Formula, Symmetry, Case, Method, Remark, Result, lab value
Cd2 Mg2 Se1 Te3, "Cm, monoclinic", "uniaxially strained by +1.6% along [001], zero transverse strain", r²SCAN, -, "energy difference ΔE with respect to the unstrained lattice 1.367 meV/atom; σ (uniaxial, tension positive) 0.940 GPa", -
Ni1 Pd1 Zr2, "P4/mmm, tetragonal", -, EAM (force field), doubtful: it relaxed to a cell whose proportions differ from the given one's by over 8%, bulk modulus K 136 GPa, -
Fe1 O3 Sb1, "R3c, rhombohedral", ferromagnetic, DFT-LDA, -, net spin moment 0.5 μB/atom, -
Li2PdH4, I4/mmm, -, GGA-PBEsol, -, elastic constant C13 8.21 GPa; elastic constant C33 69.16 GPa; elastic constant C44 5.00 GPa; Poisson's ratio from the Hill-averaged bulk and shear moduli 0.317, -
Ba2 La1 O6 Ru1, "R-3, rhombohedral", external pressure of 2.5 GPa, WC, -, largest local spin magnetic moment μ_spin 1.521 μ_B, "Ba2 La1 O6 Ru1 (P-1) at ambient pressure: ordered moment 1.96 μB (powder, for Ru, neutron diffraction)"
GaAl4Sb5, Cm, +1.2% biaxial strain in the (100) plane, GGA-PBE, -, average electron effective mass 0.05 m0, -
Ba2 Nb1 O6 Zr1, "P4/mmm, tetragonal", -, SevenNet-0 (machine-learned potential), -, E_f -3.0 eV atom⁻¹, -
Li2AuGa, F-43m, at 15 GPa, r²SCAN, without LO-TO splitting, highest Γ-point phonon frequency 476 1/cm, -
Hf1 S2 Se6 Sn3, "P3m1, trigonal", (0001)-plane biaxial strain: +0.8%, PBE+D3(BJ), -, volume 25 Å3/atom, -
chalcopyrite MgSiN2, -, -, GGA-PBE, -, volume 11 Å3/atom, -
O1 Se1 Zr1, "P2_13, cubic", -, SevenNet-l3i5 (machine-learned potential), -, frequency of the lowest Γ-point optical mode (negative values denote imaginary frequencies) 112.6 1/cm, -
Hf2 Li6 O7, "C2/c, monoclinic", "(001) in-plane biaxial strain of +3%, no out-of-plane cell relaxation", HSE06@PBE, -, theoretical E_gap 5.8 eV, -